DFT results

| formula | space group | system | experiment | functional | remark | result |
|---|---|---|---|---|---|---|
| WTiGe2Si2 | P4mm, #99 | - | - | MACE-MPA-0 (machine-learned potential) | - | single-crystal elastic constant C44 101.1 GPa; Hill-averaged Poisson ratio 0.213; polycrystalline P-wave velocity 5.758 km s⁻¹; speed of sound (shear waves, polycrystal) 3.478 km s⁻¹; elastic Debye temperature θD 468.1 K |
| Pb3In2O5F2 | I4/mmm, #139 | - | - | PBE | doubtful; without LO-TO splitting | highest Γ-point phonon frequency 616 cm-1 |
| ordered Hf0.5Zr0.5S2 | R-3m, #166 | - | - | r²SCAN | - | average volume per atom 19.5 Å³ per atom |
| HfTaC2 | P4/mmm | - | - | r²SCAN | - | electronic density of states near the Fermi level (within about 0.2 eV) 0.249 states/eV per atom; mean magnitude of the group velocity on the Fermi surface 8.571 10⁵ m/s |
| ordered Ga0.5Al0.5 | R-3m, #166 | - | - | SevenNet-0 (machine-learned potential) | - | E_f 0.01 eV per atom |
| sodium hydrogen sulfide (NaHS) | P2_1/m, #11 | - | - | HSE06@PBE | - | calculated smallest valence-to-conduction band gap at the same k-point 4.348 eV |
| YScGaN3 | Imm2, #44 | - | - | PET-OMAD-S (machine-learned potential) | - | softest optical mode frequency at q = 0 (negative if unstable) -161.5 cm-1 |
| beta-cobalt | - | - | Co (cubic close-packed (fcc), nanocrystalline, Fm-3m): ordered moment 1.8 μB (film, 21.6 nm, for Co, 300 K, SQUID magnetometry) | r²SCAN | - | electronic density of states near the Fermi level (within about 0.2 eV) 0.660 states/eV per atom; mean magnitude of the group velocity on the Fermi surface 5.401 10⁵ m/s; spin polarization P close to the Fermi level -60.76 %; maximum local spin moment 1.946 Bohr magnetons |
| KPd2O3 | R-3m | - | - | PBEsol | - | calculated E_gap 0.26 eV |
| Mo3Nb2VS12 | - | two-dimensional structure | - | PBE | - | lattice parameter a 6.508 Å; b-axis lattice constant 8.607 Å; avg. NN distance rNN 2.403 Å; thickness between the outermost atoms 3.136 Å; distance from vanadium to the closest atom in its first coordination shell 2.360 Å; longest V–X distance (X = first-shell neighbor) 2.394 Å |
| CuCo3PtNi3 | P-4m2, #115 | - | - | PBEsol | - | average volume per atom 11.2 Å³ per atom |
| ordered W0.5Mo0.5 | R3, #146 | -0.5% uniaxial deformation along [1-100] | - | PBE | - | average volume per atom 16.2 Å³ per atom |
| PbNi2O3 | Cmmm, #65 | 6 GPa | - | r²SCAN | - | electronic density of states near the Fermi level (within about 0.2 eV) 0.402 states/eV per atom; spin polarization P close to the Fermi level -35.82 %; maximum local spin moment 0.558 Bohr magnetons |
| CsRbPbBrI5 | Imm2, #44 | - | - | PBEsol | - | crystal density 5.031 g/cm³; avg. NN distance rNN 3.149 Å; lattice parameter a 7.976 Å; b-axis lattice constant 8.042 Å; unit cell dimension c 11.73 Å; avg. NN distance at the Pb site (6 neighbors) 2.933 Å |
| Al2Ir | P4/mmm | - | - | PBEsol | - | average volume per atom 17.0 Å³ per atom |
| tetradymite-type Sb2SeTe2 | - | +1.5% biaxial strain parallel to (0001) | unstrained Sb2SeTe2 (R-3m): volume 30.32 Å³/atom (302 K, diffraction) | LDA | - | average volume per atom 29.6 Å³ per atom |
| HfPtSe4 | P2/m, #10 | +2% biaxial strain parallel to (100) | - | PBE+D3(BJ) | - | average volume per atom 22.8 Å³ per atom |
| Y2Co5Si4 | Cmce | - | - | PBE | - | E_f -0.71 eV per atom |
| Mn2Fe3 | Fmmm, #69 | +2.4% uniaxial deformation along [010] | - | PBEsol | - | lattice parameter a 2.730 Å; b-axis lattice constant 4.014 Å; unit cell dimension c 19.80 Å; crystal density 8.495 g/cm³; avg. NN distance rNN 2.392 Å; distance from manganese to the closest atom in its first coordination shell 2.354 Å |
| GeSi2 | Imm2, #44 | -0.8% biaxial strain parallel to (001) | - | PET-OMAD-S (machine-learned potential) | - | strain energy Es 1.111 meV atom⁻¹; average in-plane stress (tensile positive) -1.073 GPa |
| MgZnO2 | P3m1 | -1.5% uniaxial strain along [11-20] | - | PET-OMAD-S (machine-learned potential) | - | average volume per atom 11.8 Å³ per atom |
| CuGaPCl | I2_12_12_1, #24 | -1.5% biaxial strain parallel to (001) | - | PBE | - | calculated smallest valence-to-conduction band gap at the same k-point 0.876 eV |
| Li5NCl2 | R-3m, #166 | +1.5% uniaxial deformation along [1-100] | - | r²SCAN | - | strain energy Es 0.732 meV atom⁻¹; longitudinal stress in uniaxial tension (+) or compression (−) 1.132 GPa |
| defect chalcopyrite manganese thiogallate | - | in the ferromagnetic phase | - | AM05 | doubtful: it includes the strain energy of another functional's geometry | E_f -0.58 eV per atom |